Simulation summary

formula	space group	system	theory	remark	result	lab value
FePSe$_3$	R$\bar{3}$, no. 148	-0.5% (0001) biaxial strain	PBE+D3(BJ)	doubtful	unit-cell edge length a 6.129 Å; length of lattice vector c 17.22 Å; density 5.758 g cm⁻³; average nearest-neighbor distance ⟨d$_{NN}$⟩ 2.303 Å; d$_{min}$(Fe–first shell) 2.379 Å; d$_{max}$ from Fe to its first coordination shell 2.395 Å	-
CaMnF$_4$	I4/mcm, no. 140	+2.4% (001) biaxial strain	PBE	-	unit-cell edge length a 5.591 Å; length of lattice vector c 10.69 Å; density 3.401 g cm⁻³; average nearest-neighbor distance ⟨d$_{NN}$⟩ 2.136 Å; d$_{min}$(Mn–first shell) 2.082 Å; d$_{max}$ from Mn to its first coordination shell 2.082 Å	-
CuAu-I ordered InGaAs$_2$	-	-	PBE	-	unit-cell edge length a 4.212 Å; length of lattice vector c 5.994 Å; density 5.222 g cm⁻³; average nearest-neighbor distance ⟨d$_{NN}$⟩ 2.553 Å	-
Li$_2$BiAsF$_{12}$	P$\bar{1}$, no. 2	uniaxial strain ε = +0.5% along [001]	PBE	-	unit-cell edge length a 5.280 Å; cell parameter along the b axis 5.491 Å; length of lattice vector c 9.204 Å; density 3.920 g cm⁻³; average nearest-neighbor distance ⟨d$_{NN}$⟩ 1.914 Å; d$_{min}$(Li–first shell) 2.007 Å	-
SnMgS$_2$	P4mm, no. 99	-	rev-vdW-DF2	-	unit-cell edge length a 4.911 Å; density 3.491 g cm⁻³; average nearest-neighbor distance ⟨d$_{NN}$⟩ 2.553 Å; d$_{min}$(Mg–first shell) 2.474 Å; d$_{max}$ from Mg to its first coordination shell 2.474 Å	-
AgBiCl$_4$	-	2D sheet, uniaxially strained by +2% along a shortest lattice vector	PBEsol	-	unit-cell edge length a 4.050 Å; cell parameter along the b axis 6.974 Å; average nearest-neighbor distance ⟨d$_{NN}$⟩ 2.700 Å; thickness between the outermost atoms 3.159 Å; d$_{min}$(Bi–first shell) 2.680 Å; d$_{max}$ from Bi to its first coordination shell 2.751 Å	-
In$_4$GaAlP$_6$	Cm, no. 8	uniaxial strain ε = +1.5% along [100]	PBEsol	-	unit-cell edge length a 17.95 Å; cell parameter along the b axis 4.028 Å; length of lattice vector c 8.060 Å; density 4.343 g cm⁻³; average nearest-neighbor distance ⟨d$_{NN}$⟩ 2.461 Å; d$_{min}$(P–first shell) 2.394 Å	-
TiTa$_2$NbO$_8$	Immm, no. 71	uniaxial strain ε = +1% along [100]	r²SCAN	-	unit-cell edge length a 5.974 Å; cell parameter along the b axis 6.779 Å; length of lattice vector c 6.843 Å; density 7.558 g cm⁻³; average nearest-neighbor distance ⟨d$_{NN}$⟩ 2.012 Å; d$_{min}$(Nb–first shell) 2.030 Å	-
SrAl$_2$ZrO$_6$	R32, no. 155	-	PBEsol	-	unit-cell edge length a 5.262 Å; length of lattice vector c 12.75 Å; density 5.357 g cm⁻³; average nearest-neighbor distance ⟨d$_{NN}$⟩ 1.956 Å	-
ZnRhCrO$_4$	P4$_3$22, no. 95	-	PBE+U	-	unit-cell edge length a 6.029 Å; length of lattice vector c 8.556 Å	-
Ba$_2$ScNbO$_6$	P4/mmm, no. 123	-1% (001) biaxial strain	PBEsol	-	unit-cell edge length a 4.052 Å; length of lattice vector c 8.311 Å; density 6.187 g cm⁻³; average nearest-neighbor distance ⟨d$_{NN}$⟩ 2.155 Å; d$_{min}$(Ba–first shell) 2.787 Å; d$_{max}$ from Ba to its first coordination shell 3.022 Å	-
rhombohedral perovskite BiAlO$_3$	-	-	r²SCAN	-	unit-cell edge length a 5.369 Å; length of lattice vector c 13.33 Å; density 8.503 g cm⁻³; average nearest-neighbor distance ⟨d$_{NN}$⟩ 1.961 Å	a = 5.375, c = 13.391 Å (powder), density 8.201 g/cm³ (perovskite, from unit-cell volume)